DFT results

compound, symmetry, case, method, remark, result, experiment
CaAg2C2O6, #148, "Na on the Ag site, 1/8 substitution", HSE, -, calculated widest gap in the density of states around E_F 3.467 eV; calculated energy of the lowest unoccupied state relative to the highest occupied state 3.467 eV, -
Mg3Cd3Se5Te, P3m1, "As substituting for Se (site 5 of 5), 1 in 20", r2SCANh, "doubtful: the moment doesn't fit the electron count, so bands are partly filled on this k-mesh", calculated widest gap in the density of states around E_F 1.151 eV; calculated energy of the lowest unoccupied state relative to the highest occupied state 0.000 eV; total spin moment per cell 0.500 μB; maximum spin magnetic moment on a single atom 0.246 μB, -
TiSi2-type RuAl2, -, -, PBE0, -, calculated widest gap in the density of states around E_F 1.284 eV; calculated energy of the lowest unoccupied state relative to the highest occupied state 1.284 eV, "band gap = 0.3 eV (polycrystal, 95% dense, Arrhenius fit of resistivity above 500 K)"
NbV2Al, #225, "Mo on the Nb site, 1/8 substitution", r²SCAN, "doubtful: the moment doesn't fit the electron count, so bands are partly filled on this k-mesh", calculated widest gap in the density of states around E_F 0.581 eV; calculated energy of the lowest unoccupied state relative to the highest occupied state 0.000 eV, -
Cs4Au2AsSb, #38, "Si on the Sb site, 1/4 substitution", DD-r2SCANH, -, calculated widest gap in the density of states around E_F 1.314 eV; calculated energy of the lowest unoccupied state relative to the highest occupied state 1.314 eV; total spin moment per cell 1 μB; maximum spin magnetic moment on a single atom 0.236 μB, -
magnesium metasilicate perovskite, -, "Sn on the Si site, 12.5% Sn doping", DD-r2SCANH, -, calculated widest gap in the density of states around E_F 8.908 eV; calculated energy of the lowest unoccupied state relative to the highest occupied state 8.908 eV, "undoped MgSiO3 (enstatite, Pbca): band gap = 8.8 eV (300 K, normal-incidence specular reflectance)"
hexagonal InGaO3, -, "Hg on the In site, 1/8 substitution", MVS, -, calculated widest gap in the density of states around E_F 1.845 eV; calculated energy of the lowest unoccupied state relative to the highest occupied state 0.000 eV, "undoped InGaO3 (β-Ga2O3 type, C2/m): band gap = 3.3 eV (approximate)"
K2Pd3Se4, #70, -, HSE, -, calculated widest gap in the density of states around E_F 1.530 eV; calculated energy of the lowest unoccupied state relative to the highest occupied state 1.530 eV, -
MgCd3Zn2O6, #6, -, vdW-DF2, -, calculated widest gap in the density of states around E_F 0.354 eV; calculated energy of the lowest unoccupied state relative to the highest occupied state 0.354 eV, -
Cu2ZnSnS4, I-42m, "Mn substituting for Cu, 25% Mn", HSE, "doubtful: the moment doesn't fit the electron count, so bands are partly filled on this k-mesh", calculated widest gap in the density of states around E_F 0.641 eV; calculated energy of the lowest unoccupied state relative to the highest occupied state 0.000 eV; total spin moment per cell 4.75 μB; maximum spin magnetic moment on a single atom 4.415 μB, -
Ga5Al2N7, #44, "O on the N site (site 2 of 4), 7.14% O doping", HSE, -, calculated widest gap in the density of states around E_F 2.805 eV; calculated energy of the lowest unoccupied state relative to the highest occupied state 0.000 eV, -
Mg3Cd5S8, R3m, -, GGA-PBEsol, -, calculated widest gap in the density of states around E_F 1.544 eV; calculated energy of the lowest unoccupied state relative to the highest occupied state 1.544 eV, -